DFT results

Task: estimate the r²SCAN result for Fe<sub>4</sub>GeBAs (P4/mbm, No. 127).
Answer: largest local moment 2.47 Bohr magnetons, μ_0M_s 1.29 T, magnitude of the spin polarisation of the Fermi-level density of states 51 % and energy of the lowest non-ferromagnetic order relative to the ferromagnetic state 23 meV per magnetic atom

Q: What does r²SCAN give for Hf<sub>16</sub>Ni<sub>31</sub>HgAl<sub>16</sub> (Cm, No. 8)?
A: The elastic shear modulus is 47 GPa and the Young's modulus E is 128 GPa.

Task: estimate the r²SCAN result for Be<sub>4</sub>TeO<sub>7</sub> (P6<sub>3</sub>mc, No. 186).
Answer: average volume per atom 9.1 Å³/atom
As measured, Be4TeO7 (F-43m) has a volume of 9.06 Å³/atom (diffraction).

Task: estimate the r2SCAN+U+rVV10 result for CsMoTcO7 (Cmc21).
Answer: B<sub>0</sub> 41 GPa

Task: estimate the r²SCAN result for LiMo<sub>2</sub>O<sub>6</sub> (P4<sub>2</sub>/mnm, No. 136).
Answer: density ρ 4.93 g/cm³, energy above the convex hull of competing phases 70 meV/atom, crystal binding energy relative to isolated atoms 5.44 eV atom⁻¹ and total density of states (TDOS) at E<sub>F</sub> 0.27 per eV per atom

Q: What does r2SCAN+rVV10 give for Ag<sub>2</sub>HgSnTeS<sub>3</sub> (110) (Cm, No. 8) (remark: from the mean of two faces 0.5 eV apart; a learned potential puts a cut that couldn't be used 0.06 J/m² lower)?
A: The χ (semilocal DFT) is 5.07 eV and the ionization energy (IE) calculated with a semilocal XC functional is 5.26 eV.

Q: What does r²SCAN give for Nd<sub>2</sub>Rh<sub>2</sub>Al (C2/c, No. 15)?
A: The elastic shear modulus is 28 GPa and the Young's modulus E is 76 GPa.

Task: estimate the r²SCAN result for Mn<sub>4</sub>Rh<sub>3</sub>Te<sub>4</sub> (Pmm2, No. 25).
Answer: average volume per atom 21.4 Å³/atom

Q: What does r²SCAN give for Gd10Lu3Sc3O24 (R3) (remark: the magnetic order is undecided)?
A: The largest local moment is 6.85 Bohr magnetons, the μ_0M_s is 0.28 T and the energy of the lowest non-ferromagnetic order relative to the ferromagnetic state is -4 meV per magnetic atom.

Task: estimate the r²SCAN result for Ta2Co9Ga (P-3m1).
Answer: magnetic moment 0.66 μB per atom

Q: What does r²SCAN give for Zr11N16 (P-4)?
A: The elastic shear modulus is 108 GPa and the Young's modulus E is 275 GPa.

Q: What does PET-OMATPES scaled to r2SCAN, in a cluster expansion on structures that the potential relaxed and DFT didn't give for Heusler Co<sub>2</sub>NbAl (Fm-3m, No. 225) (pair: Al Nb) (remark: or higher)?
A: The order–disorder transition temperature from an MLIP-based cluster expansion scaled to DFT is 4000 K and the DFT-scaled temperature for complete loss of chemical long-range order from an MLIP cluster expansion (CE) is 4000 K.

Q: What does r2SCAN+rVV10 give for CsSi (P4<sub>2</sub>/nmc, No. 137)?
A: The density ρ is 3.52 g/cm³, the energy above the convex hull of competing phases is 12 meV/atom and the crystal binding energy relative to isolated atoms is 2.98 eV atom⁻¹.

Task: estimate the r²SCAN result for Hf<sub>2</sub>O<sub>3</sub>S (010) (Pcca, No. 54).
Answer: ionization potential (IP) 7.55 eV

Q: What does r²SCAN give for Hf<sub>3</sub>InGaN<sub>2</sub> (P2/m, No. 10)?
A: The average volume per atom is 15.5 Å³/atom.

Q: What does r²SCAN give for Tm<sub>2</sub>Hf<sub>2</sub>O<sub>7</sub> (Ama2, No. 40)?
A: The density ρ is 9.73 g/cm³ and the energy above the convex hull of competing phases is 50 meV/atom.

Task: estimate the r²SCAN result for Na<sub>2</sub>W<sub>2</sub>O<sub>7</sub> (Cmce, No. 64).
Answer: average volume per atom 14.3 Å³/atom
In experiments on it, the volume is 14.36 Å³/atom (diffraction).

Q: What does r²SCAN give for Mn<sub>2</sub>FeRh<sub>3</sub> (11-20) (P-3m1, No. 164)?
A: The electron work function is 4.49 eV.

Task: estimate the r²SCAN result for Ti<sub>2</sub>Ir<sub>3</sub>O<sub>10</sub> (Cmmm, No. 65).
Answer: density ρ 8.73 g/cm³, energy above the convex hull of competing phases 27 meV/atom, crystal binding energy relative to isolated atoms 5.82 eV atom⁻¹ and total density of states (TDOS) at E<sub>F</sub> 0.30 per eV per atom

Task: estimate the r2SCAN+rVV10 result for Cs8I6Pd (Fm-3m, No. 225).
Answer: B<sub>0</sub> 9 GPa

Task: estimate the r²SCAN result for BaLaHf<sub>2</sub>N<sub>4</sub> (001) (P4/nmm, No. 129).
Answer: surface formation energy 0.41 J/m²

Q: What does r2SCANh give for Cs<sub>8</sub>Hf<sub>2</sub>Zr<sub>2</sub>Ti<sub>11</sub>GeO<sub>35</sub>Te (P1, No. 1)?
A: The calculated E<sub>g</sub>^dir is 3.30 eV, the density ρ is 4.43 g/cm³ and the energy above the convex hull of competing phases is 42 meV/atom.

Task: estimate the G₀W₀@r2SCAN (with r2SCAN's spin-orbit coupling added) result for Pb<sub>3</sub>GeO<sub>5</sub> (Pmc2<sub>1</sub>, No. 26).
Answer: calculated minimum direct band gap (G0W0+SOC) 3.27 eV and calculated difference between the direct and fundamental band gaps (G0W0+SOC) 0.04 eV

Q: What does r²SCAN give for MoCoP (P-62m, No. 189) (remark: the magnetic order is undecided)?
A: The magnetic moment is 0.07 μB per atom.

Task: estimate the r²SCAN result for RuGaAl (P4/nmm, No. 129).
Answer: density ρ 7.91 g/cm³, energy above the convex hull of competing phases 48 meV/atom, crystal binding energy relative to isolated atoms 4.80 eV atom⁻¹ and total density of states (TDOS) at E<sub>F</sub> 0.07 per eV per atom

Task: estimate the r2SCAN+rVV10 result for Ag2HgSnTe4 (Pmn21) (remark: without spin-orbit coupling).
Answer: calculated bandgap 0.00 eV

Task: estimate the r²SCAN result for Ni<sub>3</sub>Zn<sub>2</sub>Ge<sub>4</sub> (P-3m1, No. 164).
Answer: calculated bandgap 0.00 eV

Task: estimate the r2SCAN+rVV10 result for Cs<sub>2</sub>Ge<sub>2</sub>O<sub>3</sub> (I2<sub>1</sub>3, No. 199).
Answer: average volume per atom 22.2 Å³/atom

Q: What does r²SCAN give for Ir<sub>3</sub>O<sub>7</sub> (100) (P2<sub>1</sub>/c, No. 14) (slab: large)?
A: The E<sub>ads</sub> of H<sub>2</sub>O (r2SCAN) is -0.23 eV.

Task: estimate the PBEsol result for CaAgP (P6<sub>3</sub>/mmc, No. 194).
Answer: magnetic moment 0.00 μB per atom

Task: estimate the r²SCAN result for Zr<sub>4</sub>MoC<sub>5</sub> (I4/m, No. 87).
Answer: average volume per atom 12.4 Å³/atom

Task: estimate the MS2 result for H in an interstitial position (H<sub>i</sub>) in NaAu<sub>4</sub>In<sub>2</sub> (I4/mmm, No. 139) (remark: in a cell of 14 atoms).
Answer: binding energy E<sub>b</sub> of one inserted H atom -0.52 eV and effective volume of one added hydrogen atom 11.3 Å3